DFT results

Compound & Space group & Case & Theory & Remark & Calculated bandgap energy [eV] & lab value \\
\hline
BiInO$_4$ & P2/c & -1.5% biaxial strain in the (001) plane & DFT-LDA & - & 0.00 & - \\
Ga$_2$HgS$_2$Se$_2$ & C2 & at 3 GPa & HSE & - & 2.27 & - \\
At2Cl & C2 & - & HSE06+D3(BJ) & - & 1.57 & - \\
TaNbMoPd & F-43m & - & mBEEF & - & 0.00 & - \\
Li$_2$KF$_3$ & I4/mmm & - & r²SCAN & - & 8.05 & - \\
Ru$_3$Sc$_2$Hf & P4/mmm & - & MS1 & - & 0.00 & - \\
HfZrZn2Cu2Al2 & P-4m2 & - & GGA-PBEsol & - & 0.00 & - \\
Cu$_2$SrSiS$_4$ & I-42m & +2.4% biaxial strain in the (001) plane & HISS & - & 2.84 & unstrained Cu2SrSiS4 (trigonal): band gap 3.04 eV \\
Au$_2$Ta & P6/mmm & - & rMS-RPBEl & - & 0.00 & - \\
AlGa$_2$Sb$_3$ & P31m & - & r²SCAN & - & 0.48 & - \\
CsScCdF6 & P312 & - & r²SCAN+SOC & - & 5.98 & - \\
Ga$_2$PBi & P-4m2 & on the lattice of Ga2PSb & LC-ωPBE & - & 4.49 & - \\
In$_2$CuPSe$_2$ & I-4m2 & at 2 GPa & GW (G0W0@HSE06) & - & 0.65 & - \\
sodium ozonide (NaO$_3$) & P2$_1$ & -0.5% uniaxial strain along [001] & HSE & doubtful: it relaxed to a cell whose proportions differ from the given one's by over 8% & 0.00 & - \\
CoNiAl5 & Cm & - & OFR2 & - & 0.00 & - \\
Pt$_5$Se$_6$Te$_4$ & P3m1 & at 1.5 GPa & r²SCAN & - & 0.00 & - \\
Cu$_2$SiS$_3$ & Cmc2$_1$ & - & HSE & - & 2.33 & Cu2SiS3 (phase not stated): band gap 2.56 eV \\
Ru$_4$Nb$_5$Hf$_3$ & I4/mmm & +2% uniaxial strain along [001], other dimensions held & vdW-DF & - & 0.00 & - \\
beryllium peroxide (BeO$_2$) & Pa-3 & -1% biaxial strain in the (001) plane & HSE & - & 6.55 & - \\
VTiCN & P2/m & - & TM & - & 0.00 & - \\
Ta6MoW3 & Amm2 & - & HISS & - & 0.00 & - \\
CdSrSi & P6$_3$/mmc & on the lattice of SrZnSi & HSE & - & 0.00 & - \\
Zn$_2$ZrY & Amm2 & - & HISS & - & 0.00 & - \\
CuAu-ordered GaInP$_2$ & P-4m2 & +1% uniaxial strain along [001] & GGA-PBEsol & - & 0.86 & unstrained GaInP2 (alloy, F-43m): band gap 1.9 eV (295 K) \\
Nb5In & P4/mmm & +3.6% biaxial strain in the (001) plane & r²SCAN+D3(BJ)-ATM & - & 0.00 & - \\
Zn$_2$MgO$_3$ & I4/mmm & - & WC & - & 1.49 & Zn2MgO3 (alloy, P63mc): band gap 3.99 eV (film, optical transmission) \\
Mo$_2$VS$_3$Se$_3$ & P3m1 & - & GGA-PBEsol & - & 0.00 & - \\
γ-InSe & R3m & +3.38% shear strain between [1-100] and [11-20] & HSE06+D3 & - & 1.21 & unstrained InSe (γ, R3m): band gap 1.25 eV (single crystal, 298 K, PL peak energy, exfoliated multilayer flake about 20 nm thick, photoluminescence) \\
ZnRuBaGe$_2$ & I-4m2 & - & HSE & - & 0.00 & - \\
Al$_4$GaPSb$_4$ & R3m & - & HSE & - & 0.80 & - \\
AlScN$_2$ & P2/m & - & DD-r²SCANH & - & 2.00 & - \\
w-aluminium nitride & - & +1% uniaxial strain along [0001], other dimensions held & WC & - & 4.13 & unstrained AlN (wurtzite, P63mc): band gap 6.02 eV (298 K) \\